How well do first-principles methods describe Th2Zn17-type Pr2Fe17 (R-3m)?

Volume
- calculated, r2SCAN: 14.27 Å³/atom
- expt.: 13.95 Å³/atom (diffraction)

Density
- calculated, r2SCAN: 7.54 g/cm³
- expt.: 7.711 g/cm³ (Th2Zn17 type, X-ray density)
- expt.: 7.71 g/cm³ (Th2Zn17 type, X-ray density)